Simulation summary

With PBEsol, we obtain for CoHf2Pt3Si4 in Cm a cell volume per atom of 15.0 Å³/atom. Calculations on Ni3Sn-type Mg0.75Cd0.25 with PBE yield a cell volume per atom of 21.9 Å³/atom. With rigid-ion Morse (force field), we obtain for Al2MgO4 spinel in Fd-3m a cell volume per atom of 9.4 Å³/atom. In the lab, it shows a volume of 9.45 Å³/atom (diffraction). With PBEsol+D3(BJ), we obtain for AlGa2In3Se6 in Cm (remark: doubtful: it relaxed to a cell whose proportions differ from the given one's by over 8%) a cell volume per atom of 22.6 Å³/atom. With PET-OMAD-S+D3(BJ) (machine-learned potential), we obtain for rhombohedral Al4C3 in R-3m a cell volume per atom of 11.2 Å³/atom. Measurements on it find a volume of 11.42 Å³/atom (diffraction). With PBEsol, we obtain for W2Si3Ge in Amm2 a cell volume per atom of 13.8 Å³/atom. Calculations on AsGaInN in P3m1 with PET-OMat-S (machine-learned potential) yield a cell volume per atom of 19.5 Å³/atom. Calculations on SnPb3 in P3m1 with LAK yield a cell volume per atom of 44.2 Å³/atom. Calculations on Zn3CdO4 in P-43m with vdW-DF yield a cell volume per atom of 14.0 Å³/atom. Calculations on C6GePbSi6Sn2 in Pm with r2SCAN yield a cell volume per atom of 15.7 Å³/atom. Calculations on C2SiTa in P3m1 with PBEsol yield a cell volume per atom of 12.2 Å³/atom. Calculations on Ta3Nb4VN8 in Cm with r2SCAN yield a cell volume per atom of 10.6 Å³/atom.